Simulation summary

- AsGa2BN4 (Pm): GW (G0W0@PBE) calculated band gap 1.0 eV
- Sc2LuAlO6 (P-6m2, No. 187): MACE-MPA-0+D3(BJ) (machine-learned potential) formation energy per atom -3.5 eV per atom
- InGaAlSb3 (P3m1), +2.25% uniaxial strain along [1-100]: GGA-PBE volume 33 Å³ per atom
- Fe2CoNi (P4mm, No. 99), +0.75% [100] uniaxial strain: GGA-PBEsol volume 11 Å³ per atom
- La2NiSiO6 (P4/mmm, No. 123): SevenNet-0 (machine-learned potential) Voigt–Reuss–Hill shear modulus 83.25 GPa, Young's modulus E in the Hill approximation 215.7 GPa, C11 307.7 GPa, C12 100.6 GPa, C13 115.9 GPa, C33 302.5 GPa
- HfVC (Pnma): GGA-PBE volume 14 Å³ per atom
- CdPbPCl (P3m1, No. 156): r²SCAN (remark: doubtful: it includes the strain energy of another functional's geometry) formation energy per atom -0.2 eV per atom
- AgTe3 (Im-3m, No. 229), +0.75% [111] uniaxial strain: LDA volume 27 Å³ per atom; vs experiment: unstrained AgTe3 (R3m): volume = 28.44 Å³/atom (diffraction)
- CoPd3Ge2Si2 (Pm, No. 6): PW91 electronic density of states near the Fermi level (within about 0.2 eV) 0.292 states/eV per atom
- SnSbCl (P3m1), at 2 GPa: r2SCAN+D3(BJ) (remark: doubtful) electronic density of states near the Fermi level (within about 0.2 eV) 0.147 states/eV per atom
- ordered W0.5Mo0.5Te2 (Cm, No. 8), pressure: 1 GPa: GW (G0W0@PBE) calculated band gap 0.9 eV
- WMoS2Se2 (Cm, No. 8), (100) biaxial strain, ε = +1%: PBE0@PBE calculated direct gap E_g,dir 2.218 eV; vs experiment: WMoS2Se2 (alloy, P63/mmc): optical gap = 1.74 eV (nanostructure, UV-Vis absorbance)
- YScTa2O8 (P2, No. 3), +2% [010] uniaxial strain: PBEsol0 calculated direct gap E_g,dir 6.479 eV
- Pb2CoF6 (Cmce): PBE+U largest local magnetic moment (spin contribution) 2.780 μB
- MnHg4O5 (P3m1, No. 156): PBE+U formation energy per atom -0.8 eV per atom
- B2 IrAl (Pm-3m, No. 221): AM05 average Fermi velocity 4.574 10⁵ m/s